Computed values

With BEEF-vdW, we obtain for the (11-20) surface of Y2Cu2GeSn [P3m1] (6.5 Å film) an E_vac − E_F of 4.28 eV.

Calculations on the (1 0 0) surface of ordered In0.2Ga0.8Sb [Imm2] (8.8 Å slab) with DFT (PBEsol) yield a valence band maximum below the vacuum level of 4.58 eV.

Calculations on the (11-20) surface of NiAgCu5 [R3m] (3.9 Å slab) with r2SCAN+rVV10 yield a net spin moment of 0.10 μ_B/atom.

With HSEsol, we obtain for Cu2HgO4 [I41/a] a calculated largest spacing between adjacent energy levels near the Fermi level of 1.684 eV and a calculated ε(lowest unoccupied) − ε(highest occupied) of 1.684 eV.

With DFT (PBEsol), we obtain for ordered Cs0.5Li0.5Br [Immm] a bulk modulus of 16 GPa.

Calculations on a neutral H interstitial in LiBa4Ta3O12 [Im-3m] (40-atom cell, from the pure elements) with AM05 (remark: doubtful: it includes the strain energy of another functional's geometry) yield an E_f of 0.97 eV.

Calculations on the (1 0 1) surface of Zr2TiO6 [P4_2/mnm] (8.5 Å slab) with HSE06 hybrid DFT yield an average nearest-neighbor distance of 1.899 angstrom, a z_max − z_min of the slab's atomic positions of 7.538 angstrom and a smallest interatomic separation of 1.783 angstrom.

With r2SCAN+D3(BJ)-ATM, we obtain for Te substituting for Si in SiO2 [P6322] (1 in 12) an energy of substitution of 7.71 eV.

Calculations on PdZrAs2 [P4/nmm] with r2SCAN+SOC yield a calculated band gap E_g of 0.00 eV.

With r2SCAN meta-GGA, we obtain for the (0 0 1) surface of Pt2NiCu3 [I4_1/amd] (16.5 Å slab) a N(E) within ~0.2 eV of E_F of 0.958 states/eV per atom.

Calculations on MgAg2SnTe4 [I-42m] with HSE12s yield a calculated band gap E_g of 0.90 eV.

With DFT (PBEsol), we obtain for FePd3Cu [Cmcm] a formation energy per atom of -0.10 eV atom⁻¹.

With r2SCAN+D3(BJ), we obtain for the (0 0 1) surface of TiVGe [P4/nmm] (7.0 Å slab) a surface energy γ of 2.37 J m⁻².

With HSE06 hybrid DFT, we obtain for a (110) film of ScAu (about 14 Å thick) a calculated band gap E_g of 0.00 eV.

With HSE12s, we obtain for YNiAu [P21/c] a N(E) within ~0.4 eV of E_F of 0.499 states/eV per atom.

With HSE06 hybrid DFT, we obtain for Lu_Cd in stannite Cu2CdSnS4 (substitution level 1/4) (remark: doubtful) a calculated largest spacing between adjacent energy levels near the Fermi level of 0.905 eV. In experiments on undoped Cu2CdSnS4 (I-42m), the band gap is 1.45 eV.

Calculations on neutral Va_B in GdRu3B2 [P6/mmm] (36 atoms per supercell, pure elements as reference) with SevenNet-0 (machine-learned potential) yield an E_f of 1.91 eV.

Calculations on the (1 0 0) surface of Ag5Cu2 [C2/m] (9.5 Å slab) with r2SCAN meta-GGA yield an average nearest-neighbor distance of 2.647 angstrom, a z_max − z_min of the slab's atomic positions of 8.861 angstrom and a smallest interatomic separation of 2.574 angstrom.

Calculations on Cs4Pb4I9Br3 [Pm] with HSE06 hybrid DFT yield a calculated band gap E_g of 3.25 eV.

With r2SCAN+SOC, we obtain for neutral Zr_Mg (14-fold site) in Mg3ZrCu4 [R-3m] (supercell size: 32 atoms) a N(E) within ~0.4 eV of E_F of 0.454 states/eV per atom.

Calculations on neutral Va_Si (site 1 of 6) in ordered Sn0.0625Ge0.5625Si0.375 [R3m] (48 atoms per supercell, pure elements as reference) with MACE-MPA-0 (machine-learned potential) yield an E_f of 2.00 eV.

With DFT (PBEsol), we obtain for O substituting for N (site 3 of 3) in AlB3N3As [Pm] (1 in 12) a N(E) within ~0.4 eV of E_F of 0.207 states/eV per atom.

Calculations on the (11-20) surface of Mg2Pb2SnS5 [R3m] (3.9 Å slab) with HSE06 hybrid DFT yield an EA of 2.50 eV.

Calculations on Pd2Ga [P-1] with r2SCAN meta-GGA yield a V/N of 14.7 Å3/atom. As measured, Pd2Ga (Pnma) has a volume of 14.43 Å³/atom (295 K, diffraction).

Calculations on In2Ga3P2Sb3 [Cm] with DFT (PBEsol) yield a Debye temperature derived from elastic moduli of 266.3 K.

Calculations on Te_Sn in cassiterite (SnO2) (substitution level 1/8) with HSE06 hybrid DFT (remark: doubtful: it includes the strain energy of another functional's geometry) yield an energy of substitution of 3.50 eV.

Calculations on Bi_W in NbW2MoS8 [Imm2] (substitution level 1/4) with r2SCAN+SOC yield a N(E) within ~0.4 eV of E_F of 0.357 states/eV per atom.

Calculations on Ca_Zr in baddeleyite (ZrO2) (substitution level 1/8) with DFT-LDA (remark: doubtful: it includes the strain energy of another functional's geometry) yield an energy of substitution of 6.85 eV.

With DFT-LDA, we obtain for the (11-20) surface of Y4CuZn2Ga [R-3m] (7.4 Å slab) a N(E) within ~0.2 eV of E_F of 0.908 states/eV per atom.

Calculations on Mg2Cd2SeTe3 [C2] with HSE06 hybrid DFT yield a calculated largest spacing between adjacent energy levels near the Fermi level of 2.014 eV and a calculated ε(lowest unoccupied) − ε(highest occupied) of 2.014 eV.

Calculations on Zr6IrCu5 [Cmmm] with PET-OMat-S (machine-learned potential) yield a shear modulus (VRH average) of 30.21 GPa, a VRH Young's modulus of 83.87 GPa, a VRH Poisson's ratio of 0.388, a longitudinal acoustic velocity (polycrystalline average) of 4.448 km s⁻¹, a polycrystalline transverse sound velocity of 1.903 km s⁻¹ and a Debye temperature derived from elastic moduli of 246.5 K.

Calculations on Mg3MnN3 [Cmcm] with r2SCAN meta-GGA yield a largest single-site spin moment (m_max) of 1.718 Bohr magnetons.